## VSn intermetallic in P6/mmm, #191
DFT-LDA results
DOS near EF (about ±0.4 eV): 0.809 states/eV per atom

## L10 NiPt
PBEsol+SOC results
DOS near EF (about ±0.4 eV): 1.549 states/eV per atom
largest single-site spin moment (m_max): 0.581 μB
magnitude of the largest atomic orbital magnetic moment: 0.091 μB
measured: Ni0.5Pt0.5 (alloy, Fm-3m): ordered moment 0.28 μB (for Ni, magnetic diffuse neutron scattering)